First-principles data

Formula & Space group & Case & Functional & Remark & ω$_{max}$(Γ) [cm⁻¹] & lab value \\
\hline
Mg$_2$PN$_3$ & Cmc2$_1$ & biaxially strained by -1% in the (100) plane & r²SCAN & without LO-TO splitting & 1012 & - \\
Cd3Zn2Se2Te3 & R3m & -1.5% biaxial strain in the (0001) plane & HSE06 & without LO-TO splitting & 220 & - \\
wurtzite magnesium selenide & - & biaxially strained by +3.6% in the (11-20) plane & r²SCAN & without LO-TO splitting & 283 & - \\
In$_4$GaP$_2$Sb$_3$ & R3m & biaxially strained by +1.6% in the (0001) plane & r²SCAN & without LO-TO splitting & 306 & - \\
Ti$_5$Ge & Cmmm & - & HSE06 & without LO-TO splitting & 304 & - \\
ZrNbAl$_4$ & F-43m & biaxially strained by +0.5% in the (001) plane & PBEsol & without LO-TO splitting & 518 & - \\
Zn$_2$GeSiN$_4$ & I-42m & [001] axis strained uniaxially by -2% & PBEsol & without LO-TO splitting & 780 & - \\
D023 Pd$_3$In & - & uniaxially strained by +2% along [001], zero transverse strain & r²SCAN & without LO-TO splitting & 188 & - \\
Ti$_2$PtPdGa$_2$ & P-6m2 & P = 8 GPa & PET-MAD-S 1.6 (machine-learned potential) & without LO-TO splitting & 316 & - \\
MgHgSn$_2$As$_3$P & P1 & - & PBEsol & without LO-TO splitting & 341 & - \\
MgIn$_2$SnN$_4$ & I-42m & - & r²SCAN & without LO-TO splitting & 628 & - \\
Cu$_2$CdSiSe$_4$ & Pmn2$_1$ & uniaxially strained by +3% along [010], zero transverse strain & PBEsol & without LO-TO splitting & 391 & - \\
Ga3As3Te4Se2 & P-1 & - & PBEsol & without LO-TO splitting & 164 & - \\
CsAuF6 & R-3m & +1% biaxial strain in the (0001) plane, other dimensions held & PBE0-1/3+SOC & without LO-TO splitting & 655 & unstrained CsAuF6 (R-3): highest zone-centre phonon 640 cm⁻¹ (powder, infrared absorption) \\
BaTl$_2$S$_4$ & Cccm & - & r²SCAN & without LO-TO splitting & 325 & - \\
cubic CaFeO3 & Pm-3m & on the lattice of SrFeO3 & HSE12 & without LO-TO splitting & 555 & - \\
NbAgCo$_3$Ni & R3m & biaxially strained by +1.5% in the (0001) plane & CHGNet 0.3.0 (machine-learned potential) & without LO-TO splitting & 286 & - \\
3C-carborundum & F-43m & - & r2SCAN+D4 & without LO-TO splitting & 803 & highest zone-centre phonon 797.5 cm⁻¹ (3C (zinc blende), 292 K, FTIR reflectance) \\
cubic potassium tantalum oxide & - & +2.4% shear deformation between [001] and [110] & HSE06 & without LO-TO splitting & 540 & unstrained KTaO3 (cubic perovskite, Pm-3m): highest zone-centre phonon 838 cm⁻¹ (295 K, infrared reflectance) \\
V$_5$Mg & Cmmm & at the lattice parameters of V$_5$Al & r²SCAN & without LO-TO splitting & 420 & - \\
MgMo2O4 & Fd-3m & at 12 GPa & HSE06 & without LO-TO splitting & 826 & - \\
In$_4$GaAsSb$_4$ & Imm2 & biaxially strained by -1.2% in the (001) plane & PET-OMat-S (machine-learned potential) & without LO-TO splitting & 200 & - \\
Sc$_2$HfInC & P4/mmm & uniaxially strained by +1.5% along [110], zero transverse strain & r²SCAN & without LO-TO splitting & 533 & - \\
Na$_6$Ga$_2$As$_3$P & Cm & at the lattice parameters of Na$_6$Al$_2$As$_3$P & r²SCAN & without LO-TO splitting & 294 & - \\
W$_3$MoSe$_2$Te$_6$ & P3m1 & uniaxially strained by +2.4% along [1-100], zero transverse strain & r2SCAN+rVV10 & without LO-TO splitting & 293 & - \\
SbGa3NAs3 & Pm & - & MACE-MPA-0 (machine-learned potential) & doubtful: it relaxed to a cell whose proportions differ from the given one's by over 8%; without LO-TO splitting & 415 & - \\
Ga$_3$AlN$_3$As & P3m1 & - & PBEsol & without LO-TO splitting & 716 & - \\
As$_4$S$_7$ & P-1 & - & r2SCAN+D3(BJ) & without LO-TO splitting & 469 & - \\
TaAuAl & P6$_3$/mmc & - & SevenNet-l3i5 (machine-learned potential) & without LO-TO splitting & 270 & - \\
Cu$_2$Al$_2$SeS$_3$ & C2 & [010] axis strained uniaxially by -1% & PET-OMAD-S (machine-learned potential) & without LO-TO splitting & 428 & - \\
α-silver aluminum oxide & - & P = 3 GPa & PET-OMAD-S (machine-learned potential) & without LO-TO splitting & 699 & AgAlO2 (3-layer polytype, R-3m) at ambient pressure: highest zone-centre phonon 711 cm⁻¹ (powder, Raman) \\
RbY$_2$TlS$_4$ & P-6m2 & - & PBEsol+SOC & without LO-TO splitting & 305 & - \\